DFT results

## MnPd5P [P4/mmm]
HSE06 hybrid DFT results
ΔHf: -0.70 eV atom⁻¹

## Ca2NiPtGa [Imm2], at a pressure of 4.5 GPa
HSE06 hybrid DFT results
near-Fermi-level density of states (DOS, window half-width ≈ 0.2 eV): 0.360 states/eV per atom

## B2 TiCo [Pm-3m]
DFT (PBEsol) results
net magnetization: 0.40 μ_B/atom

## NaAg3ZrTe4 [P-43m]
HSE06 hybrid DFT results
bulk elastic modulus: 26 GPa

## Sn2PtSe3S3 [P1]
rVV10 results
electron effective mass m*: 0.35 m_e

## In4AlP5 [I-4m2]
GFN1-xTB (tight binding) results
lowest optical phonon frequency at Γ (imaginary shown as negative): 47.43 cm-1

## Lu2BiSbO6 [R3]
DFT (PBEsol) results
remark: doubtful: two programs disagree under PBEsol
static dielectric constant: 15.9

## GeSi2 [I4_1/amd], at a pressure of 0.5 GPa
DFT (PBEsol) results
lowest optical phonon frequency at Γ (imaginary shown as negative): 94.12 cm-1
average lattice thermal conductivity at room temperature: 57.95 W/m-K
lattice contribution to the thermal conductivity normal to the c axis at room temperature: 64.51 W/m-K
Tr(κL)/3 at room temperature with zero isotopic mass variance: 66.06 W/m-K

## VRuIrPt [Pmmm]
MACE-MPA-0 (machine-learned potential) results
Voigt–Reuss–Hill shear modulus: 180.1 GPa
aggregate Young's modulus Y (VRH): 451.6 GPa
Poisson's ratio (Hill): 0.254
polycrystalline longitudinal elastic wave velocity vl: 5.896 km s⁻¹
isotropic aggregate VS: 3.386 km s⁻¹
Debye temperature from elastic constants: 461.8 K

## SrCa2SSe2 [Immm], biaxially strained by -3.6% in the (001) plane
DFT-LDA results
mean atomic volume: 23.7 Å^3/atom

## Zn5SSe3Te [R3m]
r2SCAN+rVV10 results
electron effective mass m*: 0.14 m_e

## zincblende indium nitride
PET-OMat-S (machine-learned potential) results
remark: without LO-TO splitting
maximum zone-center phonon frequency (no LO-TO splitting): 434 cm-1
experiment: InN (F-43m): highest zone-centre phonon = 457 cm⁻¹ (film, Raman scattering)

## PbSc2S4 [R-3m]
HSE06 hybrid DFT results
calculated lowest direct band-gap energy E_dir: 2.580 eV

## Sc2Zr2Au [I4/mmm]
r2SCAN meta-GGA results
density: 7.121 g cm⁻³
avg. NN distance rNN: 3.040 Å
lattice parameter along the a axis: 3.234 Å
lattice parameter c: 20.93 Å
mean distance between the gold site and the 12 closest atoms: 3.031 Å

## In2SnS [I-42d]
DFT (PBEsol) results
bulk elastic modulus: 42 GPa

## RbKAu2SeS [Amm2], under biaxial strain of +1% in the (001) plane, other dimensions fixed
r2SCAN meta-GGA results
calculated lowest direct band-gap energy E_dir: 2.476 eV

## SrCr2C2 [I4/mmm]
DFT-LDA results
near-Fermi-level density of states (DOS, window half-width ≈ 0.2 eV): 0.870 states/eV per atom
highest spin moment of any atom: 0.006 Bohr magnetons

## ZrSn2Te6 [C2/m]
rVV10 results
mean atomic volume: 32.8 Å^3/atom

## CsScS2O8 [P-3m1]
r2SCAN meta-GGA results
mean atomic volume: 17.1 Å^3/atom

## HfPtS4 [P-3m1], biaxially strained by -1% in the (0001) plane
DFT-LDA results
remark: without LO-TO splitting
maximum zone-center phonon frequency (no LO-TO splitting): 346 cm-1

## Ba2CaSnSe2S2 [P2/m]
r2SCAN meta-GGA results
mean atomic volume: 30.1 Å^3/atom

## AlGa3S6 [P1]
PET-OMat-S+D3(BJ) (machine-learned potential) results
ΔHf: -0.86 eV atom⁻¹

## Na2Al2SeS3 [P1]
r2SCAN meta-GGA results
ΔHf: -1.36 eV atom⁻¹

## HfNbCr4 [F-43m], +1.5% biaxial strain in the (110) plane
DFT-LDA results
near-Fermi-level density of states (DOS, window half-width ≈ 0.2 eV): 0.694 states/eV per atom